Calculated properties

Task: estimate the DFT (PBEsol) result for trigonal TiNb₃C₂P₂ (P3m1).
Answer: C33 406.6 GPa, C44 210.2 GPa, Poisson's ratio from the Hill-averaged bulk and shear moduli 0.228, longitudinal wave velocity of the polycrystalline aggregate 8.166 km s⁻¹, transverse acoustic velocity vT in polycrystalline form 4.848 km s⁻¹ and elastic Debye temperature θD 679.1 K

Task: estimate the r²SCAN+SOC result for tetragonal Ir₄RhAl₅ (P4/m).
Answer: calculated band-gap energy 0.00 eV

Task: estimate the r2SCAN meta-GGA result for trigonal CsCdTlCl₆ (P312).
Answer: unit-cell parameter a 6.805 angstrom, cell length c 7.843 angstrom, ρ 3.497 g/cm^3, ⟨dNN⟩ 2.715 angstrom, shortest Cs–X distance (X in the first shell) 3.493 angstrom and longest center-to-vertex distance in the Cs coordination polyhedron 3.493 angstrom

Task: estimate the HSE06 hybrid DFT result for orthorhombic KAgCu₂Br₄ (I222).
Answer: formation energy per atom -0.88 eV/atom

Q: What does DFT (PBEsol) give for orthorhombic Hf₂TiGeO₈ (Cmm2)?
A: The V/N is 11.2 Å³/atom.

Q: What does r2SCAN meta-GGA give for BaNiO2 (Cmcm) (+1.2% shear strain between [001] and [010])?
A: The lowest zone-centre optic mode frequency (negative when imaginary) is 37.22 cm⁻¹.

Task: estimate the rMS-RPBEl result for orthorhombic Cu₂Au (Immm) (constrained to the Pd₂Au lattice).
Answer: density of states within about 0.2 eV of the Fermi energy 0.314 states/eV per atom and mean Fermi speed 9.390 10⁵ m/s

When CuInTe2 (I-42d) is measured, the thermal conductivity is 4.4 W/(m K) (polycrystal, 98% dense, 300 K, absolute steady-state method).
Q: What does r2SCAN meta-GGA give for CuInTe2 (Pmn21)?
A: The lowest zone-centre optic mode frequency (negative when imaginary) is 40.45 cm⁻¹, the κl,avg (300 K) is 4.844 W/m-K and the orientation-averaged phonon thermal conductivity at 300 K for isotopically pure material is 4.881 W/m-K.